When Ca$_2$ZrTiO$_6$ (P4/mmm) is calculated with DFT (PBEsol), the theoretical smallest direct gap is 1.917 eV. When CdZnSSe (P3m1) (on the lattice of HgZnSSe) is calculated with DFT (LDA), the hole mass (harmonic mean over directions) is 0.247 m_e. When HfZr3Se8 (Pm) is calculated with DFT (r2SCAN) (remark: doubtful: it includes the strain energy of another functional's geometry), the formation energy is -1.48 eV per atom. We ran DFT (r2SCAN) on TiWCN (R3m) (at 12 GPa) and found that its lattice constant a is 3.010 Å, its lattice constant c is 14.90 Å, its density is 10.98 g/cm³, its mean distance to the nearest neighbour is 2.104 Å, its shortest distance from C to its first shell of neighbours is 2.068 Å and its longest distance from C to its first shell of neighbours is 2.107 Å. We ran PBE+U on zircon-type YVO$_4$ and found that its lattice constant a is 7.205 Å and its lattice constant c is 6.358 Å. As measured, YVO4 (I41/amd) has a = 7.105, c = 6.29 Å (wakefieldite). When alpha-Si3N4 (P31c) (+1.6% uniaxial strain along [0001], other dimensions held) is calculated with DFT (PBEsol), the mean electron effective mass is 0.73 electron masses. Measurements on Si3N4 (amorphous) find an electron mass of 0.5 m_e (film, approximate value). When Sc2GaAlN4 (Imm2) (+1.5% uniaxial strain along [010]) is calculated with DFT (PBE), the theoretical smallest direct gap is 0.765 eV. We ran DFT (PBEsol) on TlCu$_2$Br$_3$ (Cmcm) (with the lattice vectors of CsCu$_2$Br$_3$) and found that its mean electron effective mass is 0.33 electron masses. When B2 NiAl (Pm-3m) is calculated with DFT (LDA), the density of states within about 0.2 eV of the Fermi level is 0.395 states/eV per atom, the mean Fermi velocity is 7.601 10⁵ m/s, the shear modulus (Hill average) is 84.50 GPa, the Young's modulus (Hill average) is 219.4 GPa, the elastic constant C11 is 236.9 GPa and the elastic constant C12 is 153.3 GPa. As measured, NiAl (Pm-3m) has a shear modulus of 76 GPa, a Young's modulus of 188 GPa (B2, polycrystal, 298 K, stoichiometric), a C11 of 212 GPa (B2, single crystal, 298 K) and a C12 of 143.2 GPa (B2). We ran HSE06@PBE on MgZnSe2 (Cm) (-2.4% uniaxial strain along [001]) and found that its theoretical smallest direct gap is 2.766 eV. We ran DFT (PBEsol) on Sc$_2$In$_3$GaN$_6$ (Cm) and found that its shortest distance from N to its first shell of neighbours is 2.137 Å and its longest distance from N to its first shell of neighbours is 2.423 Å. We ran MACE-MPA-0 (machine-learned potential) on Ir$_2$Sb (Fm$\bar{3}$m) and found that its volume is 18.3 Å³ per atom.